Computed values

ErSi2 (P6/mmm) by revPBE+D3 → formation enthalpy -0.62 eV/atom
double perovskite Ba2NiWO6 by HSE06 → theoretical bandgap 4.64 eV; vs experiment: band gap 3.2 eV (powder, UV-visible diffuse reflectance)